Simulation summary

Cu2LaSe4Y (P-3m1, no. 164) | DFT (LDA) | volume: 29.4 Å³ per atom
N6Sr (Fddd, no. 70), at 7.5 GPa | DFT-HSE06 | calculated band gap: 5.00 eV
GeMgS4Zn2 (Pmm2, no. 25) | DFT-HSE06 | volume: 25.1 Å³ per atom
BN3Sr3 (P4/mmm, no. 123), on the lattice of Ca3BN3 | DFT-PBEsol | calculated smallest direct gap: 0.322 eV
AcSCl (F-43m), -0.5% biaxial strain in the (111) plane | DFT-PBEsol | energy relative to the unstrained cell: 0.384 meV/atom | mean in-plane stress, positive in tension: -0.384 GPa
N2O2S2Se (C2/c, no. 15), at 0.5 GPa | DD-RSH-CAM | calculated smallest direct gap: 3.291 eV
GdCuO2 (P63/mmc) | DFT-r2SCAN | volume: 16.0 Å³ per atom
BaGa2O4 (I4_1/a, no. 88) | DFT-HSE06 | calculated band gap: 3.27 eV
CdCl6KSb (P312, no. 149), -2% biaxial strain in the (0001) plane | DFT-r2SCAN | energy relative to the unstrained cell: 2.572 meV/atom | mean in-plane stress, positive in tension: -0.656 GPa
Pt3Au2Cu (P-3m1) | DFT-r2SCAN | density: 18.69 g/cm³ | mean distance to the nearest neighbour: 2.700 Å | lattice constant a: 2.787 Å | lattice constant c: 13.77 Å | mean distance from the Au site to its 12 nearest neighbours: 2.844 Å
AcF2I (P-3m1, no. 164), -2.4% uniaxial strain along [1-100], other dimensions held | HSE06+D3(BJ) | lowest optical phonon at the zone centre (negative if imaginary): 37.20 cm⁻¹
BiISe (Cmc2_1, no. 36) | DFT (LDA) | volume: 32.7 Å³ per atom [measured: BiISe (Pnma): volume = 32.34 Å³/atom (293 K, diffraction)]
ordered Ge0.125Si0.875 (Cm, no. 8), -1.6% biaxial strain in the (001) plane | DFT-HSE06 | volume: 20.0 Å³ per atom
FrLiZnTeSe (C2221) | DFT-r2SCAN | energy of formation: -1.13 eV per atom
Bi3S3O2 (I4/mmm), +3% uniaxial strain along [100] | r2SCAN+D3(BJ)-ATM | energy relative to the unstrained cell: 5.680 meV/atom | uniaxial stress, positive in tension: 2.957 GPa
Al2Pt3Sr (P6/mmm, no. 191) | HISS | density of states within about 0.2 eV of the Fermi level: 0.238 states/eV per atom